Calculated properties

Crystal  Space group  Method  Average volume per atom [A^3/atom]  observed
MnMo2Te4  C2/m  r²SCAN+rVV10  24.2  -
Au3Pd4Ca  Pmma  r²SCAN  17.0  -
InRhAu2  P4mm  r²SCAN  17.3  -
WSrN3  C2/c  r²SCAN  16.2  -
Nb2SmN4  Pnma  r²SCAN  12.1  -
Mg31Ru32GeP32  Cm  r²SCAN  14.6  -
Zn2Rh3Sb  P-3m1  r²SCAN  14.5  -
Rb3V5O14  P31m  r²SCAN  15.8  volume 15.78 Å³/atom (293 K, diffraction)